Calculated properties

- monoclinic Sr4SbBr5 (C2/m, No. 12), (010) face, 9.2-Å-thick slab: optB88-vdW ionization potential 4.04 eV
- antiperovskite Cr3GaN, O incorporated on the N sublattice (O_N), 1 of 8 replaced: PBEsol density of states within about 0.4 eV of the Fermi level 1.046 states/eV per atom
- Al8C3N4 (R-3m), Cl substituting for C (4-fold site), 1 in 12: r2SCAN density of states within about 0.4 eV of the Fermi level 0.090 states/eV per atom
- monoclinic USb2O6 (C2/m, No. 12): rVV10 volume 15.3 Å³ per atom [experiment: volume = 14.96 Å³/atom (diffraction)]
- tetragonal CaRh2GaSi (P4/nmm, No. 129), (100) face, 4.1-Å-thick slab: PBEsol work function 3.95 eV
- monoclinic Cs2CdAsH (P21/m, No. 11): r2SCAN theoretical band gap 1.72 eV
- rhombohedral V4Mo3 (R-3m, No. 166), neutral vacant vanadium site (Va_V) (site 1 of 2), 28-site supercell, μ_V at the V-rich limit: HSE06 (remark: doubtful: it includes the strain energy of another functional's geometry) formation energy 3.66 eV
- tetragonal Sr5IrSnN2 (P4/mmm, No. 123), neutral vacant N site (Va_N), relative to the pure elements, supercell of 36 atoms: BLYP (remark: not the ground state; doubtful: it includes the strain energy of another functional's geometry) formation energy 2.55 eV
- tetragonal LaCoGe (P4/nmm, No. 129), neutral vacant Ge site (Va_Ge), 24 atoms/cell: PBEsol (remark: doubtful) net spin moment of the cell 0.768 μB
- ZrRuAl (P31m): r2SCAN density of states within about 0.4 eV of the Fermi level 0.651 states/eV per atom
- SrMg2PtGa, (100) film, about 9 Å thick: HSE06 density of states within about 0.2 eV of the Fermi level 0.439 states/eV per atom
- tetragonal Ca5Zn4Ga (P4/mmm, No. 123): r2SCAN volume 24.4 Å³ per atom